Computed values

r2SCAN run on MnP-type nickel monosilicide in Pnma, -1.5% biaxial strain in the (001) plane finished: longest distance from Ni to its first shell of neighbours = 2.698 Å, strain normal to the (001) plane = 1.315 %
r2SCAN run on ordered Zr0.2Ti0.8N in I4/m finished: density of states within about 0.2 eV of the Fermi level = 0.415 states/eV per atom
MACE-MPA-0 (machine-learned potential) run on aluminium antimonide, on the lattice of GaSb finished: bulk modulus = 54 GPa [experiment: unstrained AlSb (F-43m): bulk modulus = 58.2 GPa]
PBEsol run on titanium(IV) oxide in P42/nmc, on the lattice of ZrO2 finished: mean distance to the nearest neighbour = 1.953 Å, mean distance from the Ti site to its 4 nearest neighbours = 1.953 Å
PBEsol run on Ge2ZrHfO6 in P4/mmm (remark: doubtful) finished: electron effective mass = 0.28 m_e
LDA run on B2 PdZn in Pm-3m finished: volume = 13.3 Å³/atom [experiment: PdZn (P4/mmm): volume = 14.06 Å³/atom (diffraction)]
r2SCAN+rVV10 run on MoWSe2Te2 in P3m1, -0.5% biaxial strain in the (0001) plane finished: electron effective mass = 0.45 m_e
PBEsol run on RuHfCa2O6 in C2/m, on the lattice of Sr2HfRuO6 finished: mean distance to the nearest neighbour = 2.099 Å, mean distance from the Ca site to its 12 nearest neighbours = 2.839 Å